Computed values

Pd₆AlPb [Amm2, orthorhombic] by DFT-PBEsol => density of states within about 0.4 eV of the Fermi level 0.652 states/eV per atom
GeBr₄ [I4̄2m, tetragonal], at 6 GPa by HSE06+D3 => calculated smallest direct gap 3.754 eV
MgCd₂HgS₄ [I4̄2m, tetragonal], under uniaxial strain of +1.6% in the [100] direction by revTPSS => mean electron effective mass 0.16 m_e
Cd₆Au [R3̄, rhombohedral] by DFT-PBEsol => density of states within about 0.2 eV of the Fermi level 0.297 states/eV per atom
wurtzite ZnTe, -2.4% (101̄0) biaxial strain by TASK => hole mass (harmonic mean over directions) 0.348 m_e; vs measured: unstrained ZnTe (phase not stated): hole mass = 0.6 m_e (300 K, zincblende and wurtzite not distinguished)
AuCu [Pm-3m], +1.2% biaxial strain in the (001) plane by SG4 => volume 14.1 Å³/atom; vs measured: unstrained AuCu (P4/mmm): volume = 14.39 Å³/atom (diffraction)
Cd₃Zn₂Se₄Te [Imm2, orthorhombic] by SevenNet-l3i5+D3(BJ) (machine-learned potential) => shear modulus (Hill average) 14.90 GPa, Young's modulus (Hill average) 40.79 GPa, Poisson's ratio (Hill average) 0.369, longitudinal speed of sound in a polycrystal 3.585 km/s, transverse speed of sound in a polycrystal 1.633 km/s, elastic Debye temperature 182.5 K
C₇H₁₀O₅ [P1, triclinic] by revPBE0 => calculated band gap 7.47 eV
TiZr₂C₂ [Immm, orthorhombic], +2% (001) biaxial strain by DFT (LDA) => density of states within about 0.2 eV of the Fermi level 0.520 states/eV per atom
Ni₃CoInBi [P6̄m2, hexagonal] by OFR2 (remark: doubtful: it includes the strain energy of another functional's geometry) => formation energy 0.18 eV/atom
ScTi₂B₆ [P6/mmm, hexagonal], with the lattice vectors of ScV₂B₆ by DFT (r2SCAN) => elastic constant C33 542.2 GPa, elastic constant C44 301.1 GPa, Poisson's ratio (Hill average) 0.132, longitudinal speed of sound in a polycrystal 12.41 km/s, transverse speed of sound in a polycrystal 8.082 km/s, elastic Debye temperature 1297 K
Ga₂CrTeO₈ [Cmmm, orthorhombic], +1.2% (001) biaxial strain by DFT (r2SCAN) => lattice constant a 6.359 Å, lattice constant b 6.603 Å, lattice constant c 5.948 Å, density 5.945 g/cm³, mean distance to the nearest neighbour 1.920 Å, shortest distance from Ga to its first shell of neighbours 1.950 Å
BaAl₂HfO₆ [P4/mmm, tetragonal] by DFT-PBEsol => hole mass (harmonic mean over directions) 1.997 m_e
In₃PAsSb [Pm, monoclinic], +2% (001) biaxial strain by DFT (r2SCAN) => volume 30.5 Å³/atom
Sr₂CuGe [R3m, rhombohedral] by DFT-PBEsol => volume 31.7 Å³/atom
In₅Sn₃ [P4/mmm, tetragonal] by WC (remark: doubtful) => density of states within about 0.2 eV of the Fermi level 0.435 states/eV per atom